In experiments on HfPtSi (Pnma), the volume is 15.91 Å³/atom (diffraction). PBEsol gives HfPtSi [Imm2, No. 44] a volume of 16.2 Å3/atom.

PBEsol+D3(BJ) gives Cs2Al2Sb2S [C2/m, No. 12] a volume of 31.2 Å3/atom.

PET-MAD-S 1.6 (machine-learned potential) gives ordered BaAs2.25P0.75 [P1, No. 1] a volume of 28.0 Å3/atom.

PBEsol gives Nb2W3Cr4 [P-3m1, No. 164] a volume of 14.1 Å3/atom.

In the lab, NbPt3 (P21/m) shows a volume of 15.35 Å³/atom (diffraction). r2SCAN gives NbPt3 [Fmmm, No. 69] a volume of 15.6 Å3/atom.

LDA predicts that Pt6ZnGa [Cmmm, No. 65] has a volume of 14.5 Å3/atom.

MACE-MPA-0 (machine-learned potential) predicts that ordered Cd0.25Hg0.25Zn0.5S [R3m, No. 160] has a volume of 23.4 Å3/atom.

PBEsol gives La3Y3InGa2Ge3 [C2, No. 5] a volume of 25.3 Å3/atom.